Simulation summary

DFT-PBEsol predicts that Ba₃ZrSn₂O₉ in P4/mmm has a mean atomic volume of 14 Å3/atom.
DFT-r2SCAN gives CoCu in P6₃/mmc a mean atomic volume of 11 Å3/atom.
DFT-r2SCAN gives lanthanum disilicate in P2₁/m (+1% equibiaxial strain in (001)) a mean atomic volume of 15 Å3/atom. When unstrained La2Si2O7 (P-1) is measured, the volume is 13.17 Å³/atom (diffraction).
DFT-PBEsol predicts that Si5C4Ge in R3m (at 12 GPa) (remark: doubtful: the cell's symmetry or starting geometry may have kept it from a lower structure) has a mean atomic volume of 11 Å3/atom.
DFT-PBE gives tetragonal strontium disilicide (+3% equibiaxial strain in (110)) a mean atomic volume of 24 Å3/atom. Experimentally, unstrained SrSi2 (I41/amd) has a volume of 22.63 Å³/atom (diffraction).
BLYP gives wurtzite indium antimonide a mean atomic volume of 39 Å3/atom. In experiments on InSb (F-43m), the volume is 33.98 Å³/atom (diffraction).
rev-vdW-DF2 gives GeSc₃SbSe₇ in P3m1 a mean atomic volume of 24 Å3/atom.
rigid-ion Morse (force field) gives GeSiO₄ in Cmmm (+2% equibiaxial strain in (001)) a mean atomic volume of 9 Å3/atom.
EAM (force field) gives PtNiCu₂ in C2/m (at 4.5 GPa) a mean atomic volume of 11 Å3/atom.
DFT-PBE predicts that TaVCN in R3m has a mean atomic volume of 10 Å3/atom.
PBE+D3(BJ) gives InB₃N₃As in Pmm2 (at 0.5 GPa) a mean atomic volume of 18 Å3/atom.
TPSS gives In₃AlN₄ in Cm (-0.75% equibiaxial strain in (001)) a mean atomic volume of 14 Å3/atom.
DFT-r2SCAN predicts that B20 CoGe in P213 (at 15 GPa) has a mean atomic volume of 11 Å3/atom.
EAM (force field) gives B2 WMo a mean atomic volume of 16 Å3/atom.
DFT-PBE predicts that Sc₄GaAl₂N₇ in R3m has a mean atomic volume of 10 Å3/atom.
DFT-PBE gives Sn₂Ge₂STe₃ in Cm (-2% equibiaxial strain in (010)) a mean atomic volume of 28 Å3/atom.
DFT-PBEsol predicts that Ba₃Ti₂SnO₉ in Pmm2 has a mean atomic volume of 13 Å3/atom.
rev-vdW-DF2 predicts that 4H-silicon carbide (P63mc before relaxation) has a mean atomic volume of 10 Å3/atom. Experiment gives SiC (R3m) a volume of 10.33 Å³/atom (diffraction).
DFT-PBEsol gives CrNbS₄ in Cmmm (uniaxially strained by -1% along [001]) a mean atomic volume of 18 Å3/atom.
SevenNet-l3i5 (machine-learned potential) gives zinc tetraphosphide in P2₁/c a mean atomic volume of 19 Å3/atom.
PET-OMAD-S (machine-learned potential) predicts that CuAu-ordered GaAlN₂ has a mean atomic volume of 11 Å3/atom.
r2SCAN+rVV10 gives ZnSnO₂ in P4mm (at 2 GPa) a mean atomic volume of 16 Å3/atom.
DFT-PBE predicts that CoRu3Si4 in Pm has a mean atomic volume of 13 Å3/atom.
MACE-MPA-0 (machine-learned potential) gives B3P2As in P3m1 a mean atomic volume of 12 Å3/atom.